DFT-r2SCAN gives YNaAs$_2$O$_7$ (space group No. 5) (uniaxial strain ∥ [100]: +1%) (remark: doubtful: two programs disagree under PBEsol) a shortest distance from As to its first shell of neighbours of 1.662 Å.
rSCAN gives InSbTe2Se (space group P21/m) (remark: doubtful: it includes the strain energy of another functional's geometry) an energy of formation of -0.2 eV per atom.
DFT (LDA) gives HgZnPb2Bi4 (space group I-4) a lowest optical phonon at the zone centre (negative if imaginary) of 12.47 cm⁻¹.
DFT-HSE06 gives Hf2TaN2 (space group R3m) a density of states within about 0.2 eV of the Fermi level of 0.260 states/eV per atom.
DFT-r2SCAN predicts that Sn$_4$AuPd (space group No. 123) has a density of states within about 0.2 eV of the Fermi level of 0.354 states/eV per atom, a Drude plasma energy (mean over directions) of 6.877 eV, a Drude plasma energy (in the basal plane) of 6.815 eV, a Drude plasma energy (along c) of 6.999 eV, a resistivity times mean free path, ρλ (mean over directions) of 11.15 10⁻¹⁶ Ω m² and a resistivity times mean free path, ρλ (in the basal plane) of 11.31 10⁻¹⁶ Ω m².
DFT (LDA) predicts that B11 CuTi (+3% (110) biaxial strain) has a volume of 14 Å³ per atom. As measured, unstrained CuTi (P4/nmm) has a volume of 14.22 Å³/atom (diffraction).
DD-r2SCANH predicts that CsI$_2$ (space group No. 12) (+2% biaxial strain in (100), no Poisson relaxation) has a calculated smallest direct gap of 3.361 eV.
DFT-r2SCAN predicts that IrAgCs$_2$Cl$_6$ (space group No. 164) (remark: without LO-TO splitting) has a top optical phonon of 305 cm⁻¹.
r2SCANh predicts that NaMgP (space group P4/nmm) has a calculated smallest direct gap of 2.804 eV.
DFT-HSE06 predicts that Al$_4$N$_2$PAs (space group No. 121) has a calculated band gap of 0.0 eV.
PET-MAD-S 1.6 (machine-learned potential) gives Al$_3$PtLa$_2$ (space group No. 166) (at 2 GPa) a volume of 20 Å³ per atom.
r2SCANh predicts that HgCd$_3$STe$_3$ (space group No. 6) (at 6 GPa) has a volume of 29 Å³ per atom.
DFT-r2SCAN predicts that PtV (space group No. 123) (+1% (001) biaxial strain) has a volume of 14 Å³ per atom. In experiments on unstrained PtV (P4/mmm), the volume is 14.08 Å³/atom (diffraction).
DFT-r2SCAN predicts that AgZnPd$_{10}$ (space group No. 12) has a volume of 15 Å³ per atom.
SevenNet-0+D3(BJ) (machine-learned potential) predicts that SnHfGe$_2$O$_8$ (space group No. 8) has a shear modulus (Hill average) of 55.41 GPa, a Young's modulus (Hill average) of 149.5 GPa, a Poisson's ratio (Hill average) of 0.349, a longitudinal speed of sound in a polycrystal of 6.103 km/s, a transverse speed of sound in a polycrystal of 2.938 km/s and an elastic Debye temperature of 426.0 K.
DFT (LDA) predicts that MoF$_3$ (space group No. 167) (remark: not the ground state; doubtful: it relaxed to a cell whose proportions differ from the given one's by over 8%) has a largest spin moment on one atom of 2.467 μB. In experiments on it, the ordered moment is 3 μB (distorted ReO3 type, for Mo).